First-principles data

We ran DFT (r2SCAN) on orthorhombic B₆NP₅ in Pmm2, no. 25 and found that its atomic volume is 10.7 Å3/atom. We ran DFT (r2SCAN) on monoclinic Li₂Ni₂TeO₆ in C2/m, no. 12 (remark: not the ground state; doubtful) and found that its hole effective mass (harmonic mean over directions) is 4.246 m_e. When trigonal Cu₂SrSe₂ in P3̄m1, no. 164 is calculated with hybrid DFT (HSE06), the calculated direct band gap is 1.658 eV and the hole effective mass (harmonic mean over directions) is 0.316 m_e. We ran MACE-MPA-0 (machine-learned potential) on tetragonal Mn₅Ga₂Ge in I4̄m2, no. 119 (ε_biax = -2% in the (001) plane) (remark: not the ground state) and found that its energy relative to the unstrained structure is 3.707 meV/atom and its mean in-plane stress (negative in compression) is -2.364 GPa. We ran r2SCAN+rVV10 on C6H14F2N2O10Sn2 in P-1 and found that its longest O bond length in the first coordination shell is 1.275 angstrom. We ran DFT-PBEsol on rhombohedral Zr₅W₂ in R3̄m, no. 166 (remark: doubtful: the cells may differ in a second way, such as a distortion that only some of them made, so their differences needn't come from the stated change) and found that its elastic tensor component C33 is 182.7 GPa and its elastic tensor component C44 is 29.59 GPa. When trigonal KFeO₆I in P312, no. 149 (under 5 GPa pressure) is calculated with DFT (r2SCAN), the strong-absorption edge at α = 10 × 10⁴ cm⁻¹ is 2.697 eV, the optical reflectance for 589 nm light is 16.80 %, the refractive index at a wavelength of 589 nm is 2.389, the extinction coefficient k at 589 nm is 0.002, the refractive index at a wavelength of 193 nm is 1.488 and the extinction coefficient k at 193 nm is 0.873. When trigonal AuAgF₆ in P312, no. 149 is calculated with DFT (r2SCAN) (remark: doubtful), the mean distance to the closest neighbouring atom is 2.000 angstrom. When orthorhombic Hf₂FeSi in Amm2, no. 38 is calculated with hybrid DFT (HSE06), the density of states within about 0.2 eV of the Fermi energy is 0.223 states/eV per atom and the mean Fermi velocity ⟨v_F⟩ is 4.143 10⁵ m/s. We ran DFT-PBEsol on LaRuPtSi2 in P4/nmm (remark: without LO-TO splitting) and found that its highest optical phonon frequency at Γ is 373 1/cm. When tetragonal TaV₅C₄ in P4/m, no. 83 is calculated with hybrid DFT (HSE06), the density of states within about 0.2 eV of the Fermi energy is 0.352 states/eV per atom. When Ag2ZnSnSTe3 in Cm (+1% biaxial strain in the (001) plane) is calculated with DFT-PBEsol, the atomic volume is 28.9 Å3/atom. When NbMoS4 in R3m (at 3 GPa) is calculated with r2SCAN+D3(BJ) (remark: doubtful: the average over energy may be far from the value at the Fermi level itself, and can even change the other way), the density of states within about 0.2 eV of the Fermi energy is 0.421 states/eV per atom. We ran DFT (r2SCAN) on CsCl-type VRu and found that its calculated density is 9.441 g/cm^3, its mean distance to the closest neighbouring atom is 2.590 angstrom, its length of lattice vector a is 2.990 angstrom and its average Ru-site bond length (12 nearest neighbors) is 2.723 angstrom. Measurements on it find a = 3 Å (diffraction). When tetragonal MgZnSe₂ in I4̄2d, no. 122 is calculated with MS-B86bl, the atomic volume is 25.1 Å3/atom. We ran revTPSS on hexagonal ZrFe₆P₄ in P6̄m2, no. 187 and found that its calculated band gap is 0.00 eV.